Calculated properties

## K2Ga3 in I4/mmm, neutral vacancy on the potassium sublattice (16-fold site), 30-atom cell, K-rich
PET-OMAD-S (machine-learned potential) results
defect formation energy: 0.5 eV

## Ruddlesden-Popper Ba2PbO4 in I4/mmm, (001) face, 6.6 Å film
PBEsol results
calculated energy band gap: 1.6 eV
lab value: bulk Ba2PbO4 (tetragonal, I4/mmm): band gap 1.7 eV (powder)